Calculated properties

Formula; Space group; Case; Method; Remark; Result; experiment
Ta0.5W0.5B; Cmcm; configurationally random alloy; DFT (r2SCAN); -; formation energy from the elements -0.6 eV per atom; -
ordered Na0.5Li0.5BNH5; P-1; vacancy on the N sublattice, Wyck. 2i, x/a = 0.11, y/b = 0.76, z/c = 0.14; r²SCAN with HSE06 band edges; -; emission FWHM at 300 K for hole capture in charge state -1 0.84 eV; -
ordered CuGaTe1.5S0.5; C2; Mg replacing Cu, in the growth environment that most promotes this defect; r²SCAN+rVV10 with HSE06 band edges; -; formation energy (E_F = E_g/2) 1.13 eV; -
Zn0.933Pd0.067S; F-43m; configurationally random alloy; DFT (r2SCAN); -; average magnitude of the local Pd spin moment (atomic spheres) 0.43 μB; -
Ba3Hf2O7; I4/mmm; (100) surface plane, Ba3Hf2O7-terminated, with Ba3Hf2O7 beneath, from the bulk band edges; DFT (r2SCAN); -; ionisation energy 4.6 eV; -
AuNaO14S4; P21/c; (010) surface plane, O-terminated, with O, S and 2 O beneath, from the bulk band edges; DFT (r2SCAN); -; ionisation energy 9.3 eV; -
HgAlTeI; P3m1; -; r²SCAN+rVV10; -; "single-layer strain on separation from the parent crystal 0.0 %; interlayer d-spacing of the bulk 9.68 Å; shortest interlayer contact 3.88 Å"; -
Cu6S8Se4Sn3Zn3; Cm; (010) surface plane, Zn3Sn3Se4S2-terminated, with Cu6S6 beneath, from the bulk band edges; hybrid DFT (HSE06); -; conduction band minimum below the vacuum level 4.8 eV; -
wurtzite AlN; P63mc; N vacancy; hybrid DFT (HSE06); -; "μ_spin(q = +3) 0 μB; μ_spin(q = +2) 1 μB; μ_spin(q = +1) 0 μB; μ_spin(q = 0) 1 μB; μ_spin(q = -2) 1 μB"; -
rock-salt europium sulfide; -; (100) surface plane, EuS-terminated, with EuS beneath; r²SCAN+rVV10; -; Eu magnetic moment (topmost sites, within atomic spheres) 6.79 μB; -
ScIn(BO3)2; R-3; interstitial H, in the growth that favours it most; r²SCAN with HSE06 band edges; -; formation energy (E_F = E_g/2) 1.27 eV; -
gallium nitride (GaN); -; diffusion of the Zr_Ga-V_Ga complex, wurtzite, doubly negative; RPA+ on HSE06's orbitals; this method missed its lab check; three-dimensional diffusion barrier 2.72 eV; -
Ta0.75V0.25; Im-3m; configurationally random alloy; DFT (r2SCAN); -; "mean nearest-neighbour Ta–Ta distance 2.83 Å; mean nearest-neighbour Ta–V distance 2.78 Å; mean nearest-neighbour V–V distance 2.69 Å"; -
In3Mg2Sn3; Pmmm; (010) surface plane, Mg2Sn2-terminated, with In3Sn beneath; DFT (r2SCAN); -; work function φ 3.9 eV; -
GdFe2Si2; I4/mmm; (103) surface, ending in Fe over Si; DFT (r2SCAN); -; directionally averaged tensile surface stress 0.6 N/m; -
C14 Laves phase Co2Nb; -; (10-10) surface plane, Nb2Co-terminated, with 2 Co beneath; DFT (r2SCAN); -; "Co magnetic moment (topmost sites, within atomic spheres) 1.93 μB; Nb magnetic moment (topmost sites, within atomic spheres) 0.04 μB"; -
Cu7LaO12; Im-3; (100) surface plane, LaCu3O4-terminated, with 2 O beneath, from the bulk band edges; DFT (r2SCAN); -; conduction band minimum below the vacuum level 4.3 eV; -
Mn3Sn2; Pnma; -; DFT (r2SCAN); -; Fermi-level DOS including spin-orbit effects 0.61 per eV per atom; -
PtF4; Fdd2; -; DFT (r2SCAN); -; "E_above_hull 0.0 meV/atom; cohesive energy per atom 3.28 eV per atom; density ρ 7.06 g/cm3; SOC-corrected formation energy -1.469 eV per atom"; density = 7.08 g/cm³, formation enthalpy = -681.2 kJ/mol (at 298 K, by solution calorimetry)
In2OSc6; Fm-3m; Al as a dilute alloying solute; DFT (r2SCAN); it replaces In; "ΔH_sol at saturation 0.13 eV; solute relaxation volume -4.0 Å³ per solute atom"; -
AgCd2GaS4; Pmn21; vacancy on the Ag sublattice; r²SCAN with HSE06 band edges; further charges may be stable; "trap level E_t − E_v (0/1−) 0.31 eV; trap depth E_c − E_t (0/1−) 1.91 eV"; -
BNiO5Rh; Cc; -; DFT (r2SCAN); -; mean atomic volume 10 Å3/atom; -
thorium nitride fluoride (ThNF); R-3m; Th interstitial; r²SCAN with HSE06 band edges; further charges may be stable; "E_ZPL (electron capture, initial charge +3) 1.82 eV; d_FC (electron capture, initial charge state +3) 0.45 eV; mean energy of the phonons coupled to electron capture by a center of charge +3 55 meV; S (Huang–Rhys, lower bound) for e⁻ capture at q = +3 8.1; classical energy barrier to non-radiative electron capture by the defect in charge state +3 1.06 eV; luminescence peak if a centre of charge +3 captures an electron radiatively 1.37 eV"; -
fluorite calcium fluoride; -; vacancy on the F sublattice complexed with an interstitial H atom; hybrid DFT (HSE06); the atom fills the vacancy; "binding energy E_b for Fermi level at the conduction band minimum (energy released on pairing) -0.39 eV; binding energy E_b for neutral defects (energy released on pairing) 4.27 eV"; -
Co4MgTi; F-43m; (110) surface plane, MgTiCo2-terminated, with 2 Co beneath and, on the other side, terminated by 2 Co, with MgTiCo2 beneath; DFT (r2SCAN); -; "average surface energy of the two slab faces 2.22 J/m²; average isotropic surface stress (positive = tensile) 1.0 N/m"; -
Ag3BiO3; I41; O interstitial; hybrid DFT (HSE06); further charges may be stable; "trap level E_t − E_v (0/2−) 1.19 eV; trap depth E_c − E_t (0/2−) 1.43 eV"; -
O24Ti7Zr5; Pc; interstitial H atom, in the growth environment that most promotes this defect; r²SCAN with HSE06 band edges; further charges may be stable; "formation energy in the +1 charge state with the Fermi level at the valence band maximum -2.10 eV; formation energy in the -1 charge state with the Fermi level at the valence band maximum 5.95 eV"; -
C20H44Li2N4; P-1; O replacing N, Wyck. 2i, x/a = 0.11, y/b = 0.59, z/c = 0.21; r²SCAN+rVV10 with HSE06 band edges; -; "trap level E_t − E_v (1+/0) 1.37 eV; trap depth E_c − E_t (1+/0) 2.97 eV; trap level E_t − E_v (0/1−) 2.76 eV; trap depth E_c − E_t (0/1−) 1.57 eV"; -
BLa3O9W; P63; (11-20) surface plane, La-terminated, with La and 2 O beneath, from the bulk band edges; hybrid DFT (HSE06); -; conduction band minimum below the vacuum level 1.1 eV; -
L12 Cu3Zn; -; (110) surface plane, CuZn-terminated, with 2 Cu beneath; DFT (r2SCAN); -; work function φ 4.1 eV; -
rubidium tetraperoxotantalate (Rb3Ta(O2)4); I-42m; (110) surface plane, terminated by half a layer of Rb, with O beneath; DFT (r2SCAN); -; "occupied surface-state energy referenced to the valence band top 0.25 eV; directionally averaged tensile surface stress 0.2 N/m"; -
sodalite-type Mg4N12P6S; -; interstitial H atom; DD-RSH-CAM; -; "trap level E_t − E_v (1+/1−) 4.90 eV; trap depth E_c − E_t (1+/1−) 2.66 eV"; -